Crystal, Space group, Case, Theory, Remark, Result, observed
Ru4GeSi3, R3, -1.5% biaxial strain in the (0001) plane, PET-OMAD-S+D3(BJ) (machine-learned potential), -, average volume per atom 12.5 Å³/atom, -
GaN, -, two-dimensional (2D) nanosheet, HSE06@PBE, -, EA 2.79 eV, -
Cs2CrCl4, I4/mmm, +1% biaxial strain in the (001) plane, DFT-PBEsol, -, average volume per atom 30.2 Å³/atom, -
MoReS2Te2, Imm2, -1.2% biaxial strain in the (001) plane, r²SCAN+rVV10, -, density of states within about 0.4 eV of the Fermi energy 0.380 states/eV per atom, -
BiScO3, P4mm, at 4 GPa, DFT (LDA), -, average volume per atom 13.2 Å³/atom, BiScO3 (C2) at ambient pressure: volume = 13.73 Å³/atom (diffraction)
Sr2LaNbO6, Pmm2, -1.5% biaxial strain in the (001) plane, DFT-PBEsol, -, average volume per atom 16.9 Å³/atom, -
WMoO6, Pmma, -1% biaxial strain in the (100) plane, PET-OMat-S (machine-learned potential), -, "strain energy per atom 3.790 meV atom⁻¹; average in-plane normal stress (+ tensile, − compressive) -4.408 GPa", -
TaPtAl2, I4/mmm, -, DFT-PBE, without LO-TO splitting, ω_max(Γ) 302 1/cm, -
Sr, Im-3m, -, MACE-MPA-0 (machine-learned potential), -, compression modulus 12 GPa, "Sr (Fm-3m): bulk modulus = 12.08 GPa (298 K, isothermal)"
ZrHfO4, Cmmm, -, PET-OMAD-S (machine-learned potential), -, average volume per atom 12.5 Å³/atom, -
YTaO4, P-4m2, at 4.5 GPa, DFT-PBEsol, -, cell parameter a 3.534 Å; c-axis lattice parameter 5.262 Å; ρ 8.435 g/cm³; mean distance to the closest neighbouring atom 2.095 Å; minimum distance from Ta to its nearest neighbors 2.025 Å; longest Ta bond length in the first coordination shell 2.242 Å, YTaO4 (phase not stated) at ambient pressure: density = 7.5 g/cm³ (Nb-activated phosphor)
HfMoS4, C2/m, -, PBE+D3(BJ), -, enthalpy of formation -1.12 eV/atom, -
BaCu2PCl, I4mm, -, DFT-PBE, -, lowest ω_opt(Γ) (< 0 if imaginary) 10.26 1/cm, -
NaMo3O9, P6/mmm, -, DFT-PBEsol, -, enthalpy of formation -2.13 eV/atom, -
4H-ZnS, P63mc, +3% biaxial strain in the (0001) plane, Stillinger-Weber (force field), -, "strain energy per atom 10.58 meV atom⁻¹; average in-plane normal stress (+ tensile, − compressive) 3.067 GPa", -
RuMoN2, R-3m, -, DFT-r2SCAN, -, density of states within about 0.2 eV of the Fermi energy 0.696 states/eV per atom; Fermi-surface average of v_F 4.610 10⁵ m/s, -
Fe3Co2, C2/m, -, PET-OMat-S (machine-learned potential), -, enthalpy of formation -0.03 eV/atom, -
Sr4Cr6WO16, C2, -, PBE+U, -, enthalpy of formation -2.39 eV/atom, -
Mn2AlP2, Cmmm, -, DFT-r2SCAN, -, calculated energy gap 0.00 eV, -
CsYHgSe3, Cmcm, "+2% biaxial strain in the (001) plane, other dimensions held", DFT (LDA), -, conduction-band effective mass 0.20 mₑ, -
CuNiO4, -, "two-dimensional (2D) nanosheet, +3% biaxial strain in its plane", DFT (LDA), -, density of states within about 0.2 eV of the Fermi energy 0.697 states/eV per atom; largest on-site spin moment 0.000 Bohr magnetons, -
KNaHI, P4mm, -, WC, -, conduction-band effective mass 0.38 mₑ, -
InGaN2, P4/mmm, -, revPBE, -, second-order elastic constant C44 133.8 GPa, -
K2TiMoO6, P4/mmm, at 10 GPa, DFT-PBEsol, -, density of states within about 0.2 eV of the Fermi energy 0.089 states/eV per atom, -
Hf2Rh, I4/mcm, -, DFT-PBEsol, -, lowest ω_opt(Γ) (< 0 if imaginary) 72.53 1/cm, -
Na3Ag2NiO4, Pmn21, -, DFT-r2SCAN, -, magnetic moment per atom 0.00 Bohr magnetons per atom, -
LaScAl2O6, Imm2, -, r²SCAN+rVV10, -, conduction-band effective mass 1.63 mₑ, -
ZrNiSi2, P4/mmm, -, DFT-PBE, -, average volume per atom 14.6 Å³/atom, -
CrNiAs, P-62m, +2.25% shear strain between [11-20] and [1-100], DFT-PBE, -, magnetic moment per atom 0.94 Bohr magnetons per atom, "CrNiAs (P-62m): net moment = 0.37 μB/atom (at 4.2 K, from magnetisation, by an Arrott plot, on a polycrystal)"
HfNbO4, P-4m2, at 20 GPa, DFT-PBEsol, -, density of states within about 0.2 eV of the Fermi energy 0.656 states/eV per atom, -
HfTi3Si4, Pm, -, WC, -, density of states within about 0.2 eV of the Fermi energy 0.287 states/eV per atom, -
InGaAl2N4, P-42m, at 7.5 GPa, DFT-PBE, -, lowest ω_opt(Γ) (< 0 if imaginary) 151.1 1/cm, -